DFT (PBEsol) predicts that Bi2Te3S [P1] has a cell volume per atom of 32.5 A^3/atom.
HSE06 hybrid DFT predicts that Ag3C3N3Te2S [Cm] has a cell volume per atom of 27.9 A^3/atom.
PET-OMat-S (machine-learned potential) gives HfPdZr2 [No. 123] a cell volume per atom of 20.6 A^3/atom.
HSE06+D3 predicts that ICl3 [P-1] has a cell volume per atom of 33.6 A^3/atom. In the lab, it shows a volume of 30.47 Å³/atom (diffraction).
PET-MAD-S 1.6 (machine-learned potential) gives C40 CrSi2 [No. 180] a cell volume per atom of 11.7 A^3/atom. In the lab, it shows a volume of 12.02 Å³/atom (diffraction).
DFT (PBEsol) predicts that CaF4Hg [No. 123] has a cell volume per atom of 13.8 A^3/atom.
DFT-LDA predicts that cubic diamond (C) (+1.2% uniaxial strain along [111]) has a cell volume per atom of 5.6 A^3/atom. In the lab, unstrained C (Fd-3m) shows a volume of 5.67 Å³/atom (293 K, diffraction).
HSE06 hybrid DFT predicts that InGa3P4 [P3m1] (-3.6% biaxial strain in the (10-10) plane) has a cell volume per atom of 20.6 A^3/atom.
DFT (PBEsol) predicts that Hf2Sn2O [P-3m1] has a cell volume per atom of 19.3 A^3/atom.
DFT (PBEsol) predicts that AsSe3Tl3 [No. 160] (at 1.5 GPa) has a cell volume per atom of 26.4 A^3/atom. When AsSe3Tl3 (R3m) at ambient pressure is measured, the volume is 28.50 Å³/atom (diffraction).
HSE06 hybrid DFT predicts that Al2CO [No. 166] has a cell volume per atom of 9.9 A^3/atom.
DFT (PBEsol) gives CaCd2Y [No. 225] a cell volume per atom of 25.6 A^3/atom.
HSE06 hybrid DFT gives In2AlNSb2 [P3m1] (at 4 GPa) a cell volume per atom of 24.2 A^3/atom.
N12 gives Ag4Se3 [No. 141] a cell volume per atom of 27.8 A^3/atom.
sX-LDA predicts that F5NaORb2Zr [No. 107] has a cell volume per atom of 15.3 A^3/atom.
DFT (PBEsol) gives Cu5W [No. 189] a cell volume per atom of 12.1 A^3/atom.